Q: What does LDA give for BaMnGe (space group #129)?
A: The length of lattice vector a is 3.946 angstrom and the c-axis lattice parameter is 9.985 angstrom.
When BaMnGe (P4/nmm) is measured, a = 4.521, c = 7.906 Å (diffraction).

Q: What does PET-MAD-S 1.6 (machine-learned potential) give for Cs2Pd3S4 (space group Fmmm)?
A: The bulk modulus is 26 GPa.

Q: What does r²SCAN give for the (100) surface of Lu2Pd2Pb (space group P4/mbm) (11.5 Å film)?
A: The average nearest-neighbor distance ⟨d_NN⟩ is 2.832 angstrom, the film thickness t from the outermost nuclear positions is 9.797 angstrom and the minimum distance between any two atoms is 2.748 angstrom.

Q: What does r²SCAN give for the (10-10) surface of wurtzite GaN (space group P63mc) (11.0 Å film)?
A: The E_vac − E_CBM is 3.8 eV.
As measured, it has an electron affinity of 4.06 eV ((10-10) face, scanning tunnelling spectroscopy in vacuum).

Task: estimate the LDA result for Ge substituting for Si (site 1 of 2) in Co4HfZrSi4 (space group Cmmm) (8.33% Ge).
Answer: DOS near E_F (about ±0.4 eV) 0.608 states/eV per atom

Task: estimate the PBE+D3 result for GaAlO3 (space group #8) (remark: doubtful: it includes the strain energy of another functional's geometry).
Answer: enthalpy of formation -2.4 eV/atom

Q: What does PBE+D3(BJ) give for a 2D sheet of CuSnO2 (space group #99) (1-layer) (remark: doubtful)?
A: The cleaving energy is 0.4 J/m^2.

Q: What does PBE give for ordered Cd0.4Zn0.6S (space group #8)?
A: The computed widest gap in the density of states around E_F is 1.357 eV and the computed gap between the highest occupied and lowest unoccupied levels is 1.357 eV.

Task: estimate the r²SCAN+D3(BJ) result for a neutral oxygen vacancy (site 1 of 6) in CuZnO2 (space group #156) (48 atoms per supercell, pure elements as reference).
Answer: formation enthalpy 1.9 eV

Task: estimate the r²SCAN result for the (110) surface of WNi (space group P4/mmm) (5.6 Å film).
Answer: computed band gap 0.0 eV

Task: estimate the PBEsol result for a (1 0 0)-oriented TiNbGe2Si2 surface (space group #5) (8.5 Å thick layer).
Answer: average nearest-neighbor distance ⟨d_NN⟩ 2.587 angstrom, film thickness t from the outermost nuclear positions 6.780 angstrom and minimum distance between any two atoms 2.544 angstrom

Q: What does PET-OMat-S (machine-learned potential) give for a neutral thorium vacancy in ThAu2Al2 (space group #129) (30 atoms per supercell, pure elements as reference)?
A: The formation enthalpy is 3.5 eV.